{"formula": "In4GaAlAs6", "sg": "P3m1", "case": "+0.8% (0001) biaxial strain", "xc": "LDA", "unit cell dimension a [Å]": 4.207, "unit cell dimension c [Å]": 20.38, "crystal density [g/cm³]": 5.346, "average nearest-neighbor distance ⟨dNN⟩ [Å]": 2.531, "shortest Al–neighbor distance in the first coordination shell [Å]": 2.438, "distance from aluminum to the furthest atom in its first coordination sphere [Å]": 2.527}
{"formula": "ZrVC2", "sg": "C2/m", "case": "uniaxially strained by +1.6% along [100]", "xc": "r²SCAN", "unit cell dimension a [Å]": 10.58, "b-axis lattice constant [Å]": 3.138, "unit cell dimension c [Å]": 5.404, "crystal density [g/cm³]": 6.233, "average nearest-neighbor distance ⟨dNN⟩ [Å]": 2.177, "distance from carbon to the furthest atom in its first coordination sphere [Å]": 2.335}
{"formula": "ScGaN2", "sg": "P4/mmm", "xc": "GGA-PBE", "unit cell dimension a [Å]": 3.121, "unit cell dimension c [Å]": 4.449, "crystal density [g/cm³]": 5.470, "average nearest-neighbor distance ⟨dNN⟩ [Å]": 2.207}
{"formula": "AuSn8Sb", "sg": "C222", "case": "+1.5% (010) biaxial strain", "xc": "GGA-PBEsol", "unit cell dimension a [Å]": 6.515, "b-axis lattice constant [Å]": 11.72, "unit cell dimension c [Å]": 6.987, "crystal density [g/cm³]": 7.893, "average nearest-neighbor distance ⟨dNN⟩ [Å]": 2.903}
{"formula": "GdYNi7", "sg": "R-3m", "xc": "PBE+U", "unit cell dimension a [Å]": 4.948, "unit cell dimension c [Å]": 36.09}
{"formula": "Y2MoN2O2", "sg": "P-6m2", "case": "P = 2.5 GPa", "xc": "GGA-PBE", "unit cell dimension a [Å]": 3.368, "unit cell dimension c [Å]": 9.676, "crystal density [g/cm³]": 5.830, "average nearest-neighbor distance ⟨dNN⟩ [Å]": 2.166, "mean Y-site bond distance (CN = 6) [Å]": 2.376}
{"formula": "sibirskite (CaHBO3)", "case": "+2% (001) biaxial strain", "xc": "GGA-PBE", "unit cell dimension a [Å]": 3.667, "b-axis lattice constant [Å]": 9.790, "unit cell dimension c [Å]": 7.999, "crystal density [g/cm³]": 2.485, "average nearest-neighbor distance ⟨dNN⟩ [Å]": 1.426, "shortest Ca–neighbor distance in the first coordination shell [Å]": 2.374, "observed": "CaHBO3 (P21/c): a = 3.567 Å (X-ray diffraction, on the paper's own axes)"}
{"formula": "hafnium(IV) sulfide (HfS2)", "sg": "P4_2/nmc", "xc": "LDA", "unit cell dimension a [Å]": 4.299, "unit cell dimension c [Å]": 6.252, "crystal density [g/cm³]": 6.971, "average nearest-neighbor distance ⟨dNN⟩ [Å]": 2.496, "shortest interatomic distance involving Hf [Å]": 2.496, "observed": "HfS2 (hexagonal, P-3m1): density = 6.03 g/cm³ (theoretical density)"}
{"formula": "calcite-type zinc(II) carbonate", "case": "P = 10 GPa", "xc": "GGA-PBEsol", "unit cell dimension a [Å]": 4.604, "unit cell dimension c [Å]": 14.28, "crystal density [g/cm³]": 4.767, "average nearest-neighbor distance ⟨dNN⟩ [Å]": 1.440, "shortest Zn–neighbor distance in the first coordination shell [Å]": 2.053, "distance from zinc to the furthest atom in its first coordination sphere [Å]": 2.053, "observed": "ZnCO3 (R-3c) at ambient pressure: density = 4398 kg/m³ (293 K); ZnCO3 (calcite type (smithsonite), R-3c) at ambient pressure: a = 4.653, c = 15.025 Å (299 K, X-ray diffraction)"}
{"formula": "SmCrSb3", "sg": "Pbcm", "xc": "GGA-PBE", "unit cell dimension a [Å]": 12.96, "b-axis lattice constant [Å]": 6.223, "unit cell dimension c [Å]": 6.115}
{"formula": "TiMo2ReTe8", "sg": "Pmm2", "xc": "rev-vdW-DF2", "unit cell dimension a [Å]": 3.553, "b-axis lattice constant [Å]": 13.87, "unit cell dimension c [Å]": 6.193, "crystal density [g/cm³]": 7.873, "average nearest-neighbor distance ⟨dNN⟩ [Å]": 2.726}
{"formula": "Ta3Nb3CN5", "sg": "P4mm", "xc": "GGA-PBEsol", "unit cell dimension a [Å]": 3.074, "unit cell dimension c [Å]": 13.43, "crystal density [g/cm³]": 11.82, "average nearest-neighbor distance ⟨dNN⟩ [Å]": 2.185}
{"formula": "MnP-type palladium monosilicide", "case": "-1.5% (001) biaxial strain", "xc": "GGA-PBE", "unit cell dimension a [Å]": 5.532, "b-axis lattice constant [Å]": 3.421, "unit cell dimension c [Å]": 6.269, "crystal density [g/cm³]": 7.532, "average nearest-neighbor distance ⟨dNN⟩ [Å]": 2.446, "shortest Pd–neighbor distance in the first coordination shell [Å]": 2.446, "observed": "PdSi (Pnma): a = 5.599, b = 3.381, c = 6.133 Å (diffraction, on the paper's own axes); unstrained PdSi (MnP type, Pnma): density = 7.693 g/cm³ (X-ray density)"}
{"formula": "AgIn2Sn2", "sg": "I4mm", "case": "-1.5% (001) biaxial strain", "xc": "GGA-PBEsol", "unit cell dimension a [Å]": 3.201, "unit cell dimension c [Å]": 23.15, "crystal density [g/cm³]": 8.047, "average nearest-neighbor distance ⟨dNN⟩ [Å]": 3.082, "shortest Sn–neighbor distance in the first coordination shell [Å]": 3.024, "distance from tin to the furthest atom in its first coordination sphere [Å]": 3.434}
{"formula": "GeSn2", "sg": "P-3m1", "case": "P = 4.5 GPa", "xc": "GGA-PBE", "unit cell dimension a [Å]": 4.362, "unit cell dimension c [Å]": 10.72, "crystal density [g/cm³]": 5.827, "average nearest-neighbor distance ⟨dNN⟩ [Å]": 2.623, "shortest Ge–neighbor distance in the first coordination shell [Å]": 2.610, "distance from germanium to the furthest atom in its first coordination sphere [Å]": 2.648}
{"formula": "TaSnPtS6", "sg": "P3m1", "case": "uniaxially strained by -2% along [1-100]", "xc": "rev-vdW-DF2", "unit cell dimension a [Å]": 3.489, "unit cell dimension c [Å]": 17.06, "crystal density [g/cm³]": 6.266, "average nearest-neighbor distance ⟨dNN⟩ [Å]": 2.472, "shortest Pt–neighbor distance in the first coordination shell [Å]": 2.381, "distance from platinum to the furthest atom in its first coordination sphere [Å]": 2.393}
{"formula": "CaSrHf2O6", "sg": "P4/mmm", "case": "P = 5 GPa", "xc": "GGA-PBEsol", "unit cell dimension a [Å]": 4.040, "unit cell dimension c [Å]": 8.079, "crystal density [g/cm³]": 7.312, "average nearest-neighbor distance ⟨dNN⟩ [Å]": 2.182, "shortest Hf–neighbor distance in the first coordination shell [Å]": 2.004, "distance from hafnium to the furthest atom in its first coordination sphere [Å]": 2.035}
{"formula": "LiPt6Pd", "sg": "P4/mmm", "case": "uniaxially strained by -2% along [001]", "xc": "GGA-PBE", "unit cell dimension a [Å]": 3.942, "unit cell dimension c [Å]": 7.708, "crystal density [g/cm³]": 17.80, "average nearest-neighbor distance ⟨dNN⟩ [Å]": 2.732, "shortest Li–neighbor distance in the first coordination shell [Å]": 2.713, "distance from lithium to the furthest atom in its first coordination sphere [Å]": 2.787}
{"formula": "Al2S3", "sg": "Cc", "xc": "GGA-PBEsol", "unit cell dimension a [Å]": 11.16, "b-axis lattice constant [Å]": 6.406, "unit cell dimension c [Å]": 6.976, "crystal density [g/cm³]": 2.348, "average nearest-neighbor distance ⟨dNN⟩ [Å]": 2.226, "cell angle beta (conventional cell) [degrees]": 121.6, "observed": "Al2S3 (wurtzite, P63mc): density = 2.55 g/cm³"}
{"formula": "ScInAl4N6", "sg": "Cm", "xc": "GGA-PBEsol", "unit cell dimension a [Å]": 5.631, "b-axis lattice constant [Å]": 9.793, "unit cell dimension c [Å]": 5.112, "crystal density [g/cm³]": 4.144, "average nearest-neighbor distance ⟨dNN⟩ [Å]": 1.933, "cell angle beta (conventional cell) [degrees]": 90.14}
{"formula": "AgCuSn", "sg": "I4mm", "case": "at 4 GPa", "xc": "r²SCAN", "unit cell dimension a [Å]": 3.502, "unit cell dimension c [Å]": 8.345, "crystal density [g/cm³]": 9.412, "average nearest-neighbor distance ⟨dNN⟩ [Å]": 2.735, "shortest Sn–neighbor distance in the first coordination shell [Å]": 2.713, "distance from tin to the furthest atom in its first coordination sphere [Å]": 2.875}
{"formula": "Hg6S2Se3Te", "sg": "P3m1", "case": "+1% biaxial strain in the (0001) plane", "xc": "r²SCAN", "unit cell dimension a [Å]": 4.398, "unit cell dimension c [Å]": 21.24, "crystal density [g/cm³]": 7.618, "average nearest-neighbor distance ⟨dNN⟩ [Å]": 2.646, "shortest Te–neighbor distance in the first coordination shell [Å]": 2.788, "distance from tellurium to the furthest atom in its first coordination sphere [Å]": 2.850}
{"formula": "CrNiP", "sg": "Pnma", "xc": "GGA-PBE", "unit cell dimension a [Å]": 5.831, "b-axis lattice constant [Å]": 3.524, "unit cell dimension c [Å]": 6.811, "observed": "a = 5.796, b = 3.534, c = 6.812 Å (298 K, powder X-ray diffraction, on the paper's own axes)"}
{"formula": "Bi2Sb2Se3Te3", "sg": "Cm", "xc": "PBE+D3(BJ)", "unit cell dimension a [Å]": 19.64, "b-axis lattice constant [Å]": 4.206, "unit cell dimension c [Å]": 7.283, "crystal density [g/cm³]": 7.126, "average nearest-neighbor distance ⟨dNN⟩ [Å]": 2.922, "cell angle beta (conventional cell) [degrees]": 97.15}
{"formula": "CoNiCu", "sg": "P3m1", "case": "-1.6% uniaxial strain along [11-20]", "xc": "GGA-PBE", "unit cell dimension a [Å]": 2.506, "unit cell dimension c [Å]": 6.227, "crystal density [g/cm³]": 8.985, "average nearest-neighbor distance ⟨dNN⟩ [Å]": 2.458, "shortest Co–neighbor distance in the first coordination shell [Å]": 2.456, "distance from cobalt to the furthest atom in its first coordination sphere [Å]": 2.566}
{"formula": "InAl3P4", "sg": "Pm", "case": "P = 0.5 GPa", "xc": "GGA-PBEsol", "unit cell dimension a [Å]": 6.444, "b-axis lattice constant [Å]": 3.920, "unit cell dimension c [Å]": 6.792, "crystal density [g/cm³]": 3.094, "average nearest-neighbor distance ⟨dNN⟩ [Å]": 2.378, "shortest P–neighbor distance in the first coordination shell [Å]": 2.332}
{"formula": "NiWMo2", "sg": "Cmm2", "case": "uniaxially strained by -0.8% along [100]", "xc": "GGA-PBEsol", "unit cell dimension a [Å]": 3.193, "b-axis lattice constant [Å]": 4.236, "unit cell dimension c [Å]": 8.406, "crystal density [g/cm³]": 12.69, "average nearest-neighbor distance ⟨dNN⟩ [Å]": 2.560, "shortest Ni–neighbor distance in the first coordination shell [Å]": 2.526}
{"formula": "GeSi3C6", "sg": "R3m", "xc": "rev-vdW-DF2", "unit cell dimension a [Å]": 2.816, "unit cell dimension c [Å]": 44.41, "crystal density [g/cm³]": 3.740, "average nearest-neighbor distance ⟨dNN⟩ [Å]": 1.744, "shortest Si–neighbor distance in the first coordination shell [Å]": 1.819, "distance from silicon to the furthest atom in its first coordination sphere [Å]": 2.386}
{"formula": "Sn2FeNbO6", "sg": "Pmm2", "case": "uniaxially strained by -1.6% along [010]", "xc": "rev-vdW-DF2", "unit cell dimension a [Å]": 3.840, "b-axis lattice constant [Å]": 7.671, "unit cell dimension c [Å]": 4.675, "crystal density [g/cm³]": 5.814, "average nearest-neighbor distance ⟨dNN⟩ [Å]": 1.962, "shortest Sn–neighbor distance in the first coordination shell [Å]": 2.206}
{"formula": "B1 yttrium monoantimonide", "case": "P = 3 GPa", "xc": "GGA-PBEsol", "unit cell dimension a [Å]": 6.032, "crystal density [g/cm³]": 6.375, "average nearest-neighbor distance ⟨dNN⟩ [Å]": 3.016, "shortest Y–neighbor distance in the first coordination shell [Å]": 3.016, "distance from yttrium to the furthest atom in its first coordination sphere [Å]": 3.016, "relative volume change [%]": -4.157, "observed": "YSb (Fm-3m) at ambient pressure: a = 6.165 Å (diffraction); YSb (cubic, Fm-3m) at ambient pressure: density = 5.97 g/cm³"}
{"formula": "Eu3Y7RhCd3", "sg": "P63/mmc", "xc": "PBE+U", "unit cell dimension a [Å]": 9.835, "unit cell dimension c [Å]": 10.07}
{"formula": "Cd8S4Se3Te", "sg": "Pm", "case": "uniaxially strained by +2% along [001]", "xc": "GGA-PBE", "unit cell dimension a [Å]": 7.424, "b-axis lattice constant [Å]": 4.312, "unit cell dimension c [Å]": 14.64, "crystal density [g/cm³]": 5.022, "average nearest-neighbor distance ⟨dNN⟩ [Å]": 2.619, "shortest Cd–neighbor distance in the first coordination shell [Å]": 2.565}